Computed values

DFT (r2SCAN) predicts that CaNi4P2 (R-3m) has a volume of 13.6 Å³/atom.
DFT (r2SCAN) gives hexagonal In₃Rh₉Y₃Si₂ (P-62m) a volume of 16.9 Å³/atom.
DFT (r2SCAN) gives monoclinic Pt₅Sc (C2/m) a volume of 15.7 Å³/atom.
r²SCAN+rVV10 predicts that rhombohedral Y₄Te₃Se (R-3m) has a volume of 27.6 Å³/atom.
DFT (r2SCAN) predicts that tetragonal Ag₄Si (P-42₁c) has a volume of 17.6 Å³/atom.
r²SCAN+rVV10 predicts that tetragonal MnNa₂KS₄ (I-42m) has a volume of 24.7 Å³/atom.
r²SCAN+U+rVV10 gives monoclinic MnAgK₂Cl₆ (C2/m) a volume of 24.6 Å³/atom.
r²SCAN+rVV10 gives KLiIrCl6 (P-31c) a volume of 25.8 Å³/atom.
DFT (r2SCAN) predicts that Cs2Na2B10O17 (C2/c) has a volume of 12.3 Å³/atom. Measurements on it find a volume of 12.22 Å³/atom (diffraction).
r²SCAN+rVV10 predicts that triclinic C₁₆H₁₄Br₂S₂ (P1) has a volume of 11.0 Å³/atom.
DFT (r2SCAN) gives cubic GaNiNb (F-43m) a volume of 15.5 Å³/atom.
r²SCAN+rVV10 predicts that triclinic PuRbGeS₄ (P-1) has a volume of 26.5 Å³/atom.
r²SCAN+rVV10 predicts that CrGeOS (Amm2) has a volume of 16.1 Å³/atom.
r²SCAN+rVV10 gives orthorhombic MoNiCs₂Se₄ (Fddd) a volume of 31.2 Å³/atom.
r²SCAN+rVV10 predicts that monoclinic TcKBr₃ (C2/m) has a volume of 31.0 Å³/atom.
DFT (r2SCAN) gives orthorhombic Mn₃Mo₃B₄ (Amm2) a volume of 10.3 Å³/atom.
DFT (r2SCAN) gives rhombohedral Ti₅AuN₄ (R-3m) a volume of 11.0 Å³/atom.
r²SCAN+U predicts that trigonal Ce₂Na₄Br₉ (P-3c1) has a volume of 32.6 Å³/atom.
DFT (r2SCAN) gives CaBiOsO6 (P-31c) a volume of 13.9 Å³/atom.
DFT (r2SCAN) gives cubic Pt₂NiSe₄ (Fd-3m) a volume of 19.6 Å³/atom.
DFT (r2SCAN) predicts that orthorhombic Ni₄Se₃S (Pmn2₁) has a volume of 16.4 Å³/atom.
DFT (r2SCAN) predicts that hexagonal Al₉PtSr (P6₃/mmc) has a volume of 18.8 Å³/atom.
DFT (r2SCAN) gives monoclinic V₂CuCaO₇ (P2/c) a volume of 13.7 Å³/atom. Experimentally, it has a volume of 13.67 Å³/atom (diffraction).
r²SCAN+rVV10 gives monoclinic C₁₀H₁₂O₃ (P2₁) a volume of 8.4 Å³/atom.